Calculated properties

## SrPdSb [P63/mmc]
BEEF-vdW results
cell volume per atom: 28.4 Å³ per atom

## trigonal magnesium cadmium oxide (Mg2CdO3) [P-3m1, trigonal], 4 GPa
AM05 results
cell volume per atom: 10.5 Å³ per atom

## tetragonal Y-Pt-Cu-Ga compound YPt4CuGa2 [P4/mmm, tetragonal]
PET-OMAD-S (machine-learned potential) results
cell volume per atom: 15.4 Å³ per atom

## trigonal barium hafnium zirconium oxide (Ba3Hf2ZrO9) [P-3m1, trigonal]
SevenNet-0 (machine-learned potential) results
E_f: -3.37 eV atom⁻¹

## tetragonal rutile SnO2, under biaxial strain of +3% in the (100) plane, other dimensions fixed
PBEsol results
lowest q = 0 optical phonon frequency ν_opt (minus sign if imaginary): 134.1 cm⁻¹

## tetragonal La-Zn-Al-Sn compound La6Zn4AlSn [I4/mmm, tetragonal]
HSE06 results
calculated bandgap: 0.00 eV

## monoclinic ordered Sn0.25Si0.25Ge0.5 [C2/m, monoclinic]
r2SCAN results
cell volume per atom: 24.8 Å³ per atom

## VRuNi [P-6m2]
r2SCAN results
lowest q = 0 optical phonon frequency ν_opt (minus sign if imaginary): -145.1 cm⁻¹

## cubic indium lutetium scandium oxide (In6LuScO2) [Fm-3m, cubic], at the lattice parameters of Y6LuScO2
HSEsol results
mean density of states in a window of roughly ±0.2 eV centred on EF: 0.617 states/eV per atom

## tetragonal Zr-Hf-Ru compound ZrHf2Ru3 [P4/mmm, tetragonal], at the lattice parameters of ZrTi2Ru3
OFR2 results
mean density of states in a window of roughly ±0.2 eV centred on EF: 0.235 states/eV per atom

## monoclinic rubidium potassium lithium arsenide (RbKLiAs) [P21/m, monoclinic]
optB86b-vdW results
calculated bandgap: 0.76 eV

## cubic Mg2Si
vdW-DF3-opt2 results
cell volume per atom: 21.2 Å³ per atom
experimental value: volume 21.22 Å³/atom (diffraction)

## cubic Ca3SiO5 [P-43m, cubic], at the lattice parameters of Ca3GeO5
DD-RSH-CAM results
calculated smallest direct gap: 6.528 eV

## monoclinic CaGeBr4 [C2/m, monoclinic]
r2SCAN+rVV10 results
lowest q = 0 optical phonon frequency ν_opt (minus sign if imaginary): -52.38 cm⁻¹

## orthorhombic W-Mo-Ru compound WMo2Ru5 [Fmm2, orthorhombic]
r2SCAN results
λ: 0.617
electronic mean free path ℓ at 300 K: 4.489 nm

## tetragonal hafnium niobium nitride (Hf2Nb2N3) [I4/mmm, tetragonal]
r2SCAN results
unit-cell edge length a: 4.476 Å
length of lattice vector c: 8.766 Å
crystallographic density Dx: 11.06 g/cm³
average nearest-neighbor distance ⟨dNN⟩: 2.178 Å

## tetragonal Au-Cu compound AuCu5 [P4/mmm, tetragonal]
SG4 results
cell volume per atom: 12.4 Å³ per atom

## SrNi2Ga3 [P6/mmm]
r2SCAN results
cell volume per atom: 16.7 Å³ per atom

## ZnIn2GeO6 [R-3]
r2SCAN results
me*: 0.21 mₑ

## monoclinic Sr3Al2As3P [C2, monoclinic], uniaxial [100] strain of +2.4%, laterally clamped
HSE06 results
average nearest-neighbor distance ⟨dNN⟩: 2.657 Å
shortest center-to-vertex distance in the As coordination polyhedron: 2.475 Å
longest As bond length in the first coordination shell: 2.535 Å

## monoclinic potassium lithium titanium selenide (K2Li2TiSe4) [C2/m, monoclinic]
HSE06 results
calculated bandgap: 1.07 eV

## phenacite-type Ge3N4, 5 GPa
HSE06 results
cell volume per atom: 12.0 Å³ per atom

## hexagonal Au-Zn compound AuZn3 [P63/mmc, hexagonal], at the lattice parameters of PdZn3
LDA results
mean density of states in a window of roughly ±0.2 eV centred on EF: 0.232 states/eV per atom

## trigonal titanium niobium carbide (TiNb3C2) [P3m1, trigonal]
HISS results
cell volume per atom: 13.5 Å³ per atom